DFT-LDA run on InAlN2 (Pmc2_1) finished: average volume per atom = 12.5 Å3/atom
DFT (PBE) run on Heusler VCo2Sn finished: average volume per atom = 13.6 Å3/atom; vs experiment: volume = 13.46 Å³/atom (diffraction)
SCAN run on KYS2(11-20) surface (R-3m), slab thickness = 8.1 Å finished: conduction band minimum below the vacuum level = 2.01 eV
PET-OMat-S+D3(BJ) (machine-learned potential) run on BiSbTe3 (P2/m) finished: G_H = 16.43 GPa, Young's modulus (Voigt–Reuss–Hill average) = 42.78 GPa
HSE06@PBE run on Al6As4SbP (Cm), (010) surface, 12.3 Å film finished: conduction band minimum below the vacuum level = 4.04 eV
DFT (PBE) run on CdO, (001) film, about 7 Å thick, with Mn for the outermost Cd finished: work function = 3.46 eV
DFT (PBEsol) run on HfTa2C3(010) surface (Immm), slab thickness = 6.7 Å finished: average distance from each atom to its closest neighbor = 2.176 Å, slab thickness d between the centres of the outermost atoms = 4.607 Å, shortest interatomic distance = 2.081 Å
SevenNet-l3i5 (machine-learned potential) run on CuSnO2 (P4mm) (remark: doubtful: it includes the strain energy of another functional's geometry) finished: E_f = -0.85 eV/atom
DFT (PBEsol) run on W (Im-3m) finished: density of electronic states g(E) within roughly 0.4 eV on either side of the Fermi level = 0.483 states/eV per atom, orientationally averaged unscreened plasma frequency = 7.760 eV, ⟨ρλ⟩ (orientational average) = 7.956 10⁻¹⁶ Ω m²; vs experiment: plasma energy = 6.2 eV (295 K, Drude fit); W (Im-3m): product of resistivity and mean free path = 10.1 10⁻¹⁶ Ω m² (film, by Fuchs' model, Fuchs-Sondheimer fit of resistivity against thickness)
DFT (PBE) run on TiW2 (P-3m1), Zr-on-Ti substitution, substitution level 1/9 finished: density of electronic states g(E) within roughly 0.4 eV on either side of the Fermi level = 0.906 states/eV per atom
WC run on InAlO3 (Imma) (remark: doubtful: it includes the strain energy of another functional's geometry) finished: E_f = -2.28 eV/atom
DFT-LDA run on InAl2N2As(11-20) surface (P3m1), slab thickness = 8.7 Å (remark: doubtful: it includes the strain energy of another functional's geometry) finished: surface energy per unit area = 0.78 J m-2
DFT-LDA run on C15 CaAl2 (Fd-3m) finished: density of electronic states g(E) within roughly 0.4 eV on either side of the Fermi level = 0.516 states/eV per atom
revPBE run on rhombohedral germanium(II) telluride(11-20) surface, slab thickness = 12.5 Å finished: E_vac − E_VBM = 4.44 eV
SevenNet-0 (machine-learned potential) run on ScSbSeTe2, neutral Te-on-Sb antisite in a sheet, 35-atom cell, from the pure elements (remark: doubtful) finished: defect formation energy = 0.72 eV
mBJ run on InGaAl2O6 (Cm) finished: computed band gap = 4.46 eV
HSEsol run on As2Se3 (diarsenic triselenide) (P2_1/c), isolated sheet, 1L finished: computed min. direct gap = 2.457 eV; vs experiment: bulk As2Se3 (phase not stated): smallest direct gap = 2.0 eV (single crystal, 300 K, optical absorption)
revPBE+D3(BJ) run on K2CaC2O6 (R-3m), Ba-on-K substitution, substitution level 1/8 finished: computed largest energy gap near the Fermi level = 4.505 eV, computed energy gap between occupied and unoccupied states = 0.000 eV
DFT (PBEsol) run on Bi2O2Te (bismuth oxytelluride) (I4/mmm), (101) surface plane, slab thickness = 11.5 Å finished: conduction band minimum below the vacuum level = 3.48 eV
PBE0@PBE run on CsKSnCl6(110) surface (F-43m), slab thickness = 11.1 Å finished: E_vac − E_VBM = 8.67 eV
r2SCAN meta-GGA run on calcite calcium carbonate (R-3c), neutral Ca vacancy defect, pure-element reservoirs, 40-atom supercell finished: defect formation energy = 10.89 eV
PBE+D3(BJ) run on cubic aluminum monophosphide(110) surface, slab thickness = 17.4 Å finished: E_vac − E_VBM = 5.68 eV
WC run on KAuS (Cmcm), (100) surface, 15.7 Å film finished: surface energy per unit area = 0.28 J m-2
DFT (PBEsol) run on alpha-quartz germanium(IV) oxide(0001) surface, slab thickness = 5.7 Å finished: surface energy per unit area = 1.78 J m-2